Relaxed structures from a DFT study of Pt on Sr's site in SrTiO3 (Pm-3m)

They can include metastable forms and reference structures, such as a clean host or a free molecule. Learned potentials proposed many of the starting structures, and made any amorphous part.

A periodic cell (O36PtSr11Ti12, charge +6), relaxed in DD-RSH-CAM with forces of up to 0.12 eV/Å left:
60
Lattice="3.9067 7.8133 3.9067 3.9067 3.9067 -7.8133 -3.9067 7.8133 -3.9067" pbc="T T T"
Ti 1.983 9.652 -9.659
O 2.057 15.715 -9.635
O 2.083 7.73 -9.535
O -0.011 9.608 -9.458
Sr 0.078 11.717 -7.898
Sr 3.819 15.592 -7.875
O 2.074 9.973 -7.835
O 1.917 13.545 -7.835
O 1.926 7.852 -6.081
O 5.697 11.804 -5.954
Ti 1.895 13.617 -5.975
O 1.873 15.695 -6.007
O 3.883 6.023 -5.885
Ti 1.99 9.711 -5.873
O 0.005 9.825 -5.944
Ti 5.828 9.888 -5.886
Ti -1.787 9.899 -5.836
O 2.013 11.761 -5.767
O 3.916 13.797 -5.843
O 1.98 3.977 -5.675
O 3.982 9.741 -5.717
Ti 2.054 5.832 -5.63
O -1.92 7.781 -5.368
Sr 0.083 3.914 -3.982
O 1.898 9.664 -3.954
Sr 0.07 11.75 -3.968
O 1.957 6.016 -3.874
Sr 3.943 7.807 -3.89
O -1.856 10.062 -3.898
Sr 3.929 11.646 -3.948
O 1.935 13.838 -3.907
Sr 3.855 15.637 -3.902
Sr 0.028 7.856 -3.818
O 6.359 10.065 -3.831
O -2.357 7.651 -2.525
Ti 2.032 9.745 -2.083
O 3.88 9.833 -2.095
Ti -1.921 9.957 -2.066
O 1.893 11.735 -2.138
Ti 2.128 13.55 -2.142
O 3.972 13.644 -2.102
O 1.812 3.922 -2.026
O -0.053 5.965 -2
O 3.875 5.813 -1.946
Ti 1.97 5.909 -1.906
O 1.995 7.822 -1.865
O -0.07 9.657 -1.921
Ti 6.003 9.758 -1.942
O 0.074 14.018 -1.904
O -0.135 1.733 -1.392
Pt 0.547 14.969 -0.272
Sr -0.013 7.848 -0.059
Sr 3.961 7.807 -0.15
O 2.033 9.925 -0.025
O 1.723 13.424 -0.036
Sr 0.085 4.019 0.078
O 1.984 5.845 0.057
O 5.658 9.639 0.156
Ti 1.771 9.818 1.696
O 3.403 8.668 3.392

A periodic cell (O36PtSr11Ti12, charge +6), relaxed in DD-RSH-CAM with forces of up to 0.18 eV/Å left:
60
Lattice="3.9067 7.8133 3.9067 3.9067 3.9067 -7.8133 -3.9067 7.8133 -3.9067" pbc="T T T"
Ti 1.981 9.545 -9.64
O 2.07 15.729 -9.637
O 2.074 7.715 -9.49
O 0.034 9.665 -9.434
Sr 3.825 15.59 -7.878
O 2.087 9.947 -7.818
Sr 0.045 11.713 -7.783
O 1.915 13.554 -7.825
O 1.913 7.842 -6.051
O 5.651 11.797 -6.015
Ti 1.912 13.615 -5.958
O 1.907 15.717 -5.998
Ti 2.026 9.704 -5.874
O 0.004 9.817 -5.919
O 3.887 6.048 -5.838
Ti -1.789 9.874 -5.824
O 2.012 11.764 -5.768
O 3.91 13.806 -5.847
O 1.995 3.976 -5.666
O 3.976 9.722 -5.699
Ti 2.075 5.832 -5.62
O -1.92 7.755 -5.379
Sr 0.098 3.909 -3.981
Sr 0.07 11.742 -3.96
O 1.956 6.002 -3.861
Sr 3.951 7.813 -3.868
Sr 0.088 7.855 -3.886
O 1.905 9.67 -3.942
O -1.871 10.027 -3.88
Sr 3.925 11.646 -3.945
O 1.964 13.829 -3.909
Sr 3.851 15.639 -3.879
O 6.419 10.083 -3.826
O -2.514 7.737 -2.553
Ti 2.036 9.749 -2.08
O 3.9 9.841 -2.087
O 1.89 11.727 -2.133
Ti 2.121 13.556 -2.131
O 3.968 13.628 -2.077
O 1.828 3.913 -2.015
O -0.088 5.983 -2.031
Ti -1.93 9.993 -2.038
O 0.04 14.014 -1.99
O 3.875 5.821 -1.928
Ti 1.975 5.913 -1.893
O 1.999 7.822 -1.862
O -0.079 9.64 -1.925
Ti 6.016 9.781 -1.935
O -0.107 1.736 -1.573
Pt 0.508 14.937 -0.319
Sr -0.031 7.827 -0.084
Sr 3.978 7.809 -0.139
O 1.936 5.821 0.04
O 2.025 9.942 -0.028
O 1.701 13.422 -0.012
Sr 0.098 3.988 0.09
O 5.698 9.643 0.146
Ti 1.762 9.765 1.683
Ti 1.948 6.001 1.9
O 3.378 8.804 3.32

A periodic cell (O36PtSr11Ti12, charge +1, atomic moments summing to 0.9 μB), relaxed in r2SCAN with forces of up to 0.12 eV/Å left:
60
Lattice="3.9067 7.8133 3.9067 3.9067 3.9067 -7.8133 -3.9067 7.8133 -3.9067" pbc="T T T"
O 0.029 10.149 -9.929
O 1.811 7.841 -9.621
Sr -0.009 7.831 -7.8
O 1.946 9.893 -7.843
Sr 0.019 11.723 -7.775
Sr 3.906 11.736 -7.808
O 1.915 13.596 -7.836
Pt 3.24 3.931 -7.149
O 2.141 15.69 -6.05
O 3.933 5.52 -6.011
O 2.145 7.8 -6.05
O 0.041 6.047 -5.932
O 0.038 9.67 -5.884
Ti 1.946 9.793 -5.874
O 3.936 13.599 -5.853
Ti 1.973 13.682 -5.852
Ti 1.875 5.957 -5.792
O -1.997 7.838 -5.816
Ti -1.989 9.745 -5.788
O 3.927 9.896 -5.822
O 1.879 11.743 -5.786
O 5.703 7.841 -5.696
O 1.717 3.932 -5.619
Sr -0.034 3.927 -3.867
O 2.005 6.057 -3.935
Sr 3.891 7.828 -3.886
Sr -0.033 7.856 -3.908
O 1.951 9.655 -3.933
O -1.867 9.956 -3.92
O 6.014 10.155 -3.934
Sr 0.031 11.735 -3.928
Sr 3.871 11.758 -3.921
O 6.023 13.341 -3.936
O 1.978 13.824 -3.95
O 2.026 17.44 -3.943
O 2.097 3.934 -2.113
O 2.116 11.747 -2.101
O 0.026 2.127 -2.045
O 0.027 5.737 -1.976
Ti -1.895 5.898 -1.97
O -1.651 7.842 -2.002
O 3.937 9.624 -2.013
Ti 1.931 9.799 -1.967
O 0.021 9.954 -1.951
O 0.018 13.531 -2.042
Ti 1.973 5.861 -1.927
O 3.928 6.012 -1.949
Ti -1.909 9.737 -1.95
Ti 5.795 9.714 -1.871
Ti 1.889 13.724 -1.915
O 1.846 7.841 -1.843
Sr 0.029 3.872 -0.027
O 1.949 5.724 -0.018
Sr 3.914 7.803 0.031
O 1.984 9.948 -0.032
Sr 0.035 11.781 -0.021
O 2.048 13.542 -0.032
O 2.003 7.831 1.65
Ti 1.952 5.885 1.919
Ti 1.977 9.725 1.891
